DFT results

DFT-r2SCAN predicts that RbSb4F13 (No. 82) has a mean atomic volume of 16.8 A^3/atom. In the lab, RbSb4F13 (I4/m) shows a volume of 16.92 Å³/atom (diffraction).
DFT-r2SCAN predicts that Nb8C7 (No. 225) has a mean atomic volume of 11.9 A^3/atom.
DFT-r2SCAN predicts that MgIn3 (No. 139) has a mean atomic volume of 24.3 A^3/atom.
DFT-r2SCAN gives TcRh2H2 (No. 139) a mean atomic volume of 9.2 A^3/atom.
DFT-r2SCAN predicts that Zr2WC2P (No. 160) has a mean atomic volume of 13.8 A^3/atom.
DFT-PBEsol predicts that Sc3TcOs4 (No. 229) has a mean atomic volume of 15.4 A^3/atom.
DFT-r2SCAN gives Zr4Ni4Sn3Sb (No. 215) a mean atomic volume of 19.0 A^3/atom.
DFT-r2SCAN predicts that Tl2CdAs2Te5 (No. 156) has a mean atomic volume of 32.0 A^3/atom.
r2SCAN+rVV10 gives Ba2CrO4F2 (No. 5) a mean atomic volume of 17.9 A^3/atom.
DFT-r2SCAN gives Hf6Co8Be15 (Fm-3m) a mean atomic volume of 11.2 A^3/atom.
DFT-r2SCAN gives Ba2LaGaO5 (No. 46) a mean atomic volume of 16.3 A^3/atom.
DFT-HSE06 gives CsHgF (No. 129) a mean atomic volume of 37.4 A^3/atom.